DFT results

Formula  Space group  Case  Functional  Result  lab value
AlYN2  P-4m2, #115  Ge at the Al position (GeAl), 1 in every 8 substituted  r2SCAN  lattice constant a 3.400 Å; lattice constant c 4.871 Å; mean distance from the doped site to its 4 nearest neighbours 1.934 Å; change in volume per atom 0.527 %  -
ZnCa2O3  Cmc2_1, #36  -  r2SCAN  lattice constant a 11.25 Å; lattice constant b 6.483 Å; lattice constant c 4.831 Å  -
Ca5SrS6  C2/m, #12  Se at the S position (SeS) (site 1 of 2), 1 in every 18 substituted  HSE06  lattice constant a 7.071 Å; lattice constant b 12.25 Å; lattice constant c 7.070 Å; mean distance from the doped site to its 6 nearest neighbours 2.934 Å; change in volume per atom 0.742 %  -
BiSb3Te6  Imm2, #44  -  r2SCAN  lattice constant a 4.419 Å; lattice constant b 6.371 Å; lattice constant c 23.06 Å; density 6.853 g/cm³; mean distance to the nearest neighbour 3.083 Å; shortest distance between two atoms 3.004 Å  -
shandite-type Pb2Pd3Se2  -  -  r2SCAN  lattice constant a 6.009 Å; lattice constant c 14.62 Å  a = 5.893, c = 14.621 Å (diffraction)
IrCo2Pt  P4/nmm  Ag substituting for Pt, 1 in 8  r2SCAN  lattice constant a 3.764 Å; lattice constant c 7.419 Å; mean distance from the doped site to its 12 nearest neighbours 2.742 Å; change in volume per atom 0.589 %  -
Ba8SrPt4  P-1  -  r2SCAN  lattice constant a 4.601 Å; lattice constant b 11.51 Å; lattice constant c 11.77 Å  -
MoFeLiO4Cl  P2_1/m, #11  Ag at the Fe position (AgFe), 1 in every 4 substituted  r2SCAN  lattice constant a 5.066 Å; lattice constant b 6.954 Å; lattice constant c 7.113 Å; mean distance from the doped site to its 4 nearest neighbours 2.333 Å; change in volume per atom 3.062 %  -
Te2As2S  C2/m, #12  -  rVV10  lattice constant a 6.918 Å; lattice constant b 3.988 Å; lattice constant c 9.992 Å; density 5.412 g/cm³; mean distance to the nearest neighbour 2.816 Å; mean distance from As to its 6 nearest neighbours 2.822 Å  -
Co11Ir  P-6m2, #187  Rh at the Co position (RhCo) (site 3 of 6), 3.03% Rh doping  PBEsol  lattice constant a 2.517 Å; lattice constant c 23.96 Å; mean distance from the doped site to its 12 nearest neighbours 2.509 Å; change in volume per atom 0.944 %  -
GaTlO2  Ima2, #46  Pb at the Tl position (PbTl), 1 in every 8 substituted  r2SCAN  lattice constant a 5.775 Å; lattice constant b 8.078 Å; lattice constant c 5.370 Å; mean distance from the doped site to its 3 nearest neighbours 2.446 Å; change in volume per atom -0.263 %  -
Al3BP2As2  Pmm2, #25  -  r2SCAN  lattice constant a 3.745 Å; lattice constant b 3.764 Å; lattice constant c 10.97 Å  -
rhombohedral Bi2Te3  R-3m, #166  Ge at the Bi position (GeBi), 1 in every 14 substituted  r2SCAN+D3(BJ)  lattice constant a 4.371 Å; lattice constant c 31.32 Å; mean distance from the doped site to its 6 nearest neighbours 3.074 Å; change in volume per atom -1.944 %  -
pyrochlore-type In2Si2O7  -  Sb at the Si position (SbSi), 1 in every 8 substituted  r2SCAN  lattice constant a 9.563 Å; mean distance from the doped site to its 6 nearest neighbours 1.964 Å; change in volume per atom 4.189 %  -
Sc4MgCaO8  R3m, #160  Ti at the Sc position (TiSc) (4-fold site), 1 in every 16 substituted  r2SCAN  lattice constant a 6.255 Å; lattice constant c 15.52 Å; mean distance from the doped site to its 4 nearest neighbours 1.961 Å; change in volume per atom -0.429 %  -
Ag4TiSc  P4/mmm, #123  Pt at the Ag position (PtAg) (next to 5 Ag, 4 Sc and 1 Ti), 1 in every 16 substituted  r2SCAN  lattice constant a 3.455 Å; lattice constant c 8.853 Å; mean distance from the doped site to its 10 nearest neighbours 2.858 Å; change in volume per atom -0.597 %  -
rock-salt TiN  Fm-3m  Pt substituting for Ti, 1 in 27  r2SCAN  lattice constant a 4.247 Å; mean distance from the doped site to its 6 nearest neighbours 2.222 Å; change in volume per atom 1.034 %  -
AlAu2Ca  Pnma, #62  Zn at the Al position (ZnAl), 1 in every 8 substituted  r2SCAN  lattice constant a 7.554 Å; lattice constant b 7.119 Å; lattice constant c 6.059 Å; mean distance from the doped site to its 6 nearest neighbours 2.673 Å; change in volume per atom -0.272 %  -
Ti5Al2C3  R-3m  Zn substituting for Al, 1 in 8  r2SCAN  lattice constant a 3.063 Å; lattice constant c 48.53 Å; mean distance from the doped site to its 12 nearest neighbours 2.975 Å; change in volume per atom -0.027 %  -
chalcopyrite CdSiAs2  I-42d  Ge substituting for As, 1 in 16  r2SCAN  lattice constant a 5.925 Å; lattice constant c 10.95 Å; mean distance from the doped site to its 4 nearest neighbours 2.517 Å; change in volume per atom 0.290 %  -
Rh4Sn3As  Pm  Pd substituting for Rh (next to 1 As, 2 Rh and 5 Sn), 1 in 16  r2SCAN  lattice constant a 5.820 Å; lattice constant b 3.732 Å; lattice constant c 6.586 Å; mean distance from the doped site to its 8 nearest neighbours 2.783 Å; change in volume per atom 0.289 %  -
LaOs2B2  Fddd  P substituting for B, 1 in 12  r2SCAN  lattice constant a 6.552 Å; lattice constant b 9.254 Å; lattice constant c 10.34 Å; mean distance from the doped site to its 4 nearest neighbours 2.241 Å; change in volume per atom 1.863 %  -
GaS  R-3m, #166  Al at the Ga position (AlGa), 25% Al doping  HSE06+D3  lattice constant a 3.584 Å; lattice constant c 23.80 Å; mean distance from the doped site to its 4 nearest neighbours 2.355 Å; change in volume per atom -0.156 %  -
BaMg2Sb2  C2/c  Se substituting for Sb, 1 in 16  PBEsol  lattice constant a 11.40 Å; lattice constant b 8.383 Å; lattice constant c 8.010 Å; mean distance from the doped site to its 4 nearest neighbours 2.707 Å; change in volume per atom -0.811 %  -
SiO2  P6_322, #182  -  r2SCAN  lattice constant a 5.036 Å; lattice constant c 8.565 Å  a = 5.01 Å (β-tridymite (intermediate))
Al3Ga2O8  C2/m, #12  -  r2SCAN  lattice constant a 9.728 Å; lattice constant b 5.710 Å; lattice constant c 4.897 Å; density 4.580 g/cm³; mean distance to the nearest neighbour 1.855 Å; β of the conventional cell 111.8 °  -
TlLiCs2Cl6  Fm-3m, #225  Pb at the Li position (PbLi), 1 in every 4 substituted  r2SCAN  lattice constant a 10.64 Å; mean distance from the doped site to its 6 nearest neighbours 2.723 Å; change in volume per atom 6.478 %  -
Sn2HfGeO8  Cm, #8  -  HSE06  lattice constant a 14.68 Å; lattice constant b 3.122 Å; lattice constant c 10.38 Å  -
TiNb2Mo5  I4/mmm  Ta substituting for Ti, 1 in 4  r2SCAN  lattice constant a 6.378 Å; lattice constant c 6.372 Å; mean distance from the doped site to its 8 nearest neighbours 2.765 Å; change in volume per atom 0.418 %  -
orthorhombic ZnCu2GeS4  -  C at the Ge position (CGe), 1 in every 4 substituted  r2SCAN  lattice constant a 7.311 Å; lattice constant b 6.398 Å; lattice constant c 6.094 Å; mean distance from the doped site to its 4 nearest neighbours 1.892 Å; change in volume per atom -3.860 %  -
Ga4CoIr3Y2  P-4m2, #115  -  r2SCAN  lattice constant a 4.150 Å; lattice constant c 10.15 Å  -
AlPt3Mg2  Cmmm, #65  Cu at the Mg position (CuMg) (site 3 of 3), 1 in every 12 substituted  r2SCAN  lattice constant a 4.116 Å; lattice constant b 12.35 Å; lattice constant c 7.043 Å; mean distance from the doped site to its 12 nearest neighbours 2.793 Å; change in volume per atom -0.906 %  -